{"compound": "PdPbSe2O6", "space_group": "#15", "system": "in the BaPdSe2O6 lattice", "method": "DFT-HSE06", "effective mass of electrons [mₑ]": 1.32}
{"compound": "UAsTe", "space_group": "I4/mmm", "expt.": "ordered moment 1.29 μB (for U, neutron diffraction)", "method": "DFT (LDA)", "DOS within ~0.2 eV of EF [states/eV per atom]": 2.338, "spin polarization near the Fermi level [%]": 78.59, "maximum spin magnetic moment on a single atom [Bohr magnetons]": 1.652}
{"compound": "GeSi3C3Sn", "space_group": "P3m1", "system": "-1% uniaxial strain along [0001]", "method": "DFT-r2SCAN", "DOS within ~0.4 eV of EF [states/eV per atom]": 0.107, "total energy per atom referenced to zero strain [meV atom⁻¹]": 1.447, "stress along the uniaxial loading direction (positive for tension) [GPa]": -3.467}
{"compound": "AlB2-type ZrB2", "space_group": "P6/mmm", "system": "+1% uniaxial strain along [0001]", "expt.": "unstrained ZrB2 (P6/mmm): volume 10.18 Å³/atom (diffraction)", "method": "SevenNet-l3i5 (machine-learned potential)", "volume per atom [Å³/atom]": 10.4}
{"compound": "PtSn2Se6", "space_group": "#12", "system": "biaxially strained by +1% in the (001) plane", "method": "MGGAC", "computed Eg (direct) [eV]": 1.573}
{"compound": "Zr3TaC2N2", "space_group": "R-3m", "method": "PET-OMat-S (machine-learned potential)", "heat of formation [eV per atom]": -1.34}
{"compound": "wurtzite MnTe", "space_group": "P63mc", "system": "-2% biaxial strain in the (10-10) plane", "expt.": "MnTe (P63/mmc): ordered moment 4.62 μB (for Mn, at 2 K, by neutron diffraction, on a single crystal)", "method": "DFT-PBEsol", "remark": "not the ground state", "DOS within ~0.2 eV of EF [states/eV per atom]": 0.661, "mean magnitude of the group velocity on the Fermi surface [10⁵ m/s]": 1.438, "spin polarization near the Fermi level [%]": -68.25, "maximum spin magnetic moment on a single atom [Bohr magnetons]": 4.267, "total energy per atom referenced to zero strain [meV atom⁻¹]": 3.795, "average in-plane stress (σxx + σyy)/2 (tensile > 0) [GPa]": -0.895}
{"compound": "PbAl2GaLa2", "space_group": "#187", "system": "in the La2GaAl2Ge lattice", "method": "HSEsol", "DOS within ~0.2 eV of EF [states/eV per atom]": 0.339}
{"compound": "FeOBr (iron oxybromide)", "space_group": "#13", "method": "r2SCAN+rVV10", "volume per atom [Å³/atom]": 17.8}
{"compound": "PtRb2F5", "space_group": "#123", "method": "DFT-PBEsol", "heat of formation [eV per atom]": -2.08}
{"compound": "Sc2SbTe", "space_group": "#166", "method": "DFT-HSE06", "DOS within ~0.2 eV of EF [states/eV per atom]": 0.415, "mean magnitude of the group velocity on the Fermi surface [10⁵ m/s]": 6.074}
{"compound": "BaKP", "space_group": "#216", "method": "DFT-r2SCAN", "remark": "doubtful", "hole eff. mass (directional harmonic avg.) [mₑ]": 1.331}
{"compound": "Mo3S4", "space_group": "R-3", "system": "at 6 GPa", "expt.": "Mo3S4 (Mo6PbS8 type, R-3) at ambient pressure: band gap 0 eV (a metal, no gap)", "method": "DFT-HSE06", "computed energy band gap [eV]": 0.00}
{"compound": "HfZrSe10", "space_group": "Amm2", "system": "-3.6% biaxial strain in the (001) plane", "method": "r2SCAN+D3(BJ)", "volume per atom [Å³/atom]": 24.6}
{"compound": "Co4RhNi", "space_group": "P-6m2", "method": "DFT-PBEsol", "heat of formation [eV per atom]": 0.05}
{"compound": "CuSrO2", "space_group": "#63", "system": "+2% [010] uniaxial strain", "method": "OFR2", "DOS within ~0.2 eV of EF [states/eV per atom]": 0.575, "spin polarization near the Fermi level [%]": -13.65, "maximum spin magnetic moment on a single atom [Bohr magnetons]": 0.377}
{"compound": "Li2TeI6", "space_group": "#148", "method": "PET-MAD-S 1.6+D3(BJ) (machine-learned potential)", "bulk modulus K [GPa]": 14}
{"compound": "AgScCs2F6", "space_group": "#225", "method": "DFT-PBEsol", "heat of formation [eV per atom]": -2.93}
{"compound": "NaMgRbTe2", "space_group": "#119", "method": "TM", "effective mass of electrons [mₑ]": 0.22}
{"compound": "MoRe4Ta2", "space_group": "#12", "method": "DFT-HSE06", "heat of formation [eV per atom]": -0.19}
{"compound": "rhombohedral BiBa2SbO6", "system": "(0001) plane strained biaxially by +1%, remaining dimensions unchanged", "method": "GW (G0W0 from HSE06)", "absorption edge at α = 10 μm⁻¹ [eV]": 4.451, "reflectance at 589 nm [%]": 13.19, "index of refraction n for 589 nm light": 2.140, "optical extinction coefficient at a wavelength of 589 nm": 0.000, "index of refraction n for 193 nm light": 2.268, "optical extinction coefficient at a wavelength of 193 nm": 1.036}
{"compound": "V2Se3", "space_group": "R-3c", "method": "DFT-r2SCAN", "remark": "not the ground state; doubtful", "DOS within ~0.2 eV of EF [states/eV per atom]": 0.834}
{"compound": "Bi3KCs", "space_group": "#69", "method": "DFT-r2SCAN", "heat of formation [eV per atom]": -0.39}
{"compound": "Ga5InFe2Y8", "space_group": "#139", "method": "PET-OMat-S (machine-learned potential)", "lowest optical-branch frequency at the BZ center (negative for an imaginary mode) [cm^-1]": 49.59}